Computed values

We ran HISS on ZrSSe [Pmn21] and found that its calculated band gap is 1.75 eV. Measurements on ZrSSe (alloy, P-3m1) find a band gap of 1.32 eV (optical absorption).
When ZrNi2Cd3 [P6/mmm] is calculated with PET-OMat-S (machine-learned potential), the shear modulus (Hill average) is 40.84 GPa, the Young's modulus (Hill average) is 108.6 GPa, the elastic constant C11 is 155.1 GPa, the elastic constant C12 is 94.08 GPa, the elastic constant C13 is 69.59 GPa and the elastic constant C33 is 178.6 GPa.